Calculated properties

formula & symmetry & experiment & theory & result \\
\hline
rock-salt PbSe & Fm3̄m, #225 & shear modulus = 25.3 GPa (300 K, ultrasonic pulse-echo), Young's modulus = 65.2 GPa (300 K, ultrasonic pulse-echo), C11 = 123.7 GPa (rock salt, 298 K), C12 = 19 GPa (cubic), C44 = 16 GPa (cubic) & r²SCAN & shear modulus (Hill average) 29.53 GPa; Young's modulus (Hill average) 74.38 GPa; elastic constant C11 128.0 GPa; elastic constant C12 13.30 GPa; elastic constant C44 18.29 GPa \\
orthorhombic InBr & Cmcm, #63 & - & LDA & shear modulus (Hill average) 11.19 GPa; Young's modulus (Hill average) 29.52 GPa \\
Ba3TaZr2O9 & P4/mmm & - & SevenNet-0 (machine-learned potential) & shear modulus (Hill average) 80.93 GPa; Young's modulus (Hill average) 206.7 GPa; elastic constant C11 289.3 GPa; elastic constant C12 88.51 GPa; elastic constant C13 87.27 GPa; elastic constant C33 286.0 GPa \\
rhombohedral FeMg₃S₈ & R3̄, #148 & - & MACE-MPA-0 (machine-learned potential) & shear modulus (Hill average) 41.61 GPa; Young's modulus (Hill average) 104.1 GPa; elastic constant C11 125.6 GPa; elastic constant C12 42.18 GPa; elastic constant C13 42.20 GPa; elastic constant C33 121.5 GPa \\
rhombohedral AgCu₂Al & R3m, #160 & - & EAM (force field) & shear modulus (Hill average) 31.43 GPa; Young's modulus (Hill average) 86.44 GPa; elastic constant C11 166.6 GPa; elastic constant C12 91.58 GPa; elastic constant C13 85.49 GPa; elastic constant C33 181.0 GPa \\
tetragonal Sr₂HfTaO₆ & P4/mmm, #123 & - & SevenNet-0 (machine-learned potential) & shear modulus (Hill average) 71.39 GPa; Young's modulus (Hill average) 186.8 GPa; elastic constant C11 314.5 GPa; elastic constant C12 83.94 GPa; elastic constant C13 89.13 GPa; elastic constant C33 308.7 GPa \\
rhombohedral ordered Sc₀.₈In₀.₂N & R3̄m, #166 & - & PET-OMAD-S (machine-learned potential) & shear modulus (Hill average) 129.5 GPa; Young's modulus (Hill average) 318.7 GPa; elastic constant C11 396.0 GPa; elastic constant C12 105.9 GPa; elastic constant C13 97.78 GPa; elastic constant C33 378.8 GPa \\
Sr2HfNbO6 & P4/mmm & - & SevenNet-0 (machine-learned potential) & shear modulus (Hill average) 71.95 GPa; Young's modulus (Hill average) 187.8 GPa; elastic constant C11 303.4 GPa; elastic constant C12 85.71 GPa; elastic constant C13 91.09 GPa; elastic constant C33 305.0 GPa \\
Hf2NiCu & Amm2 & - & PET-OMat-S (machine-learned potential) & shear modulus (Hill average) 39.29 GPa; Young's modulus (Hill average) 107.5 GPa; Poisson's ratio (Hill average) 0.369; longitudinal speed of sound in a polycrystal 3.974 km/s; transverse speed of sound in a polycrystal 1.813 km/s; elastic Debye temperature 238.3 K \\
tetragonal W₄Ti & I4/m, #87 & - & PET-OMAD-S (machine-learned potential) & shear modulus (Hill average) 92.61 GPa; Young's modulus (Hill average) 247.1 GPa; elastic constant C11 365.2 GPa; elastic constant C12 185.6 GPa; elastic constant C13 188.6 GPa; elastic constant C33 377.7 GPa \\
tetragonal Ga₂TaNbO₈ & I4̄m2, #119 & - & MACE-MPA-0 (machine-learned potential) & shear modulus (Hill average) 73.03 GPa; Young's modulus (Hill average) 197.0 GPa; elastic constant C11 411.5 GPa; elastic constant C12 99.48 GPa; elastic constant C13 129.0 GPa; elastic constant C33 421.3 GPa \\
zinc-blende Si₀.₅Ge₀.₅ & - & - & GGA-PBE & shear modulus (Hill average) 56.22 GPa; Young's modulus (Hill average) 134.6 GPa; energy relative to the Pmma structure 6.16 meV/atom; Poisson's ratio (Hill average) 0.197; Vickers hardness (empirical estimate) 8.490 GPa \\
orthorhombic ordered Ge₀.₁₂₅Si₀.₈₇₅ & Pmm2, #25 & - & GGA-PBEsol & shear modulus (Hill average) 60.38 GPa; Young's modulus (Hill average) 148.3 GPa; Poisson's ratio (Hill average) 0.228; Vickers hardness (empirical estimate) 9.118 GPa; longitudinal speed of sound in a polycrystal 7.896 km/s \\
monoclinic Ti₃TaO₈ & P2/m, #10 & - & MACE-MPA-0 (machine-learned potential) & shear modulus (Hill average) 82.03 GPa; Young's modulus (Hill average) 212.7 GPa; Poisson's ratio (Hill average) 0.296; longitudinal speed of sound in a polycrystal 7.101 km/s; transverse speed of sound in a polycrystal 3.820 km/s; elastic Debye temperature 568.5 K \\
cubic HfOS & P2₁3, #198 & - & MACE-MPA-0 (machine-learned potential) & shear modulus (Hill average) 60.12 GPa; Young's modulus (Hill average) 157.2 GPa; elastic constant C11 218.8 GPa; elastic constant C12 94.16 GPa; elastic constant C44 58.69 GPa; Poisson's ratio (Hill average) 0.307 \\
cubic NbN & - & shear modulus = 165 GPa (Voigt average of elastic constants measured by neutron scattering), Young's modulus = 360 GPa (cubic, 298 K), C11 = 608 GPa (295 K, neutron scattering), C12 = 134 GPa (295 K, neutron scattering), C44 = 117 GPa (295 K, neutron scattering) & PET-OMat-S (machine-learned potential) & shear modulus (Hill average) 69.32 GPa; Young's modulus (Hill average) 191.5 GPa; elastic constant C11 546.9 GPa; elastic constant C12 130.0 GPa; elastic constant C44 25.82 GPa \\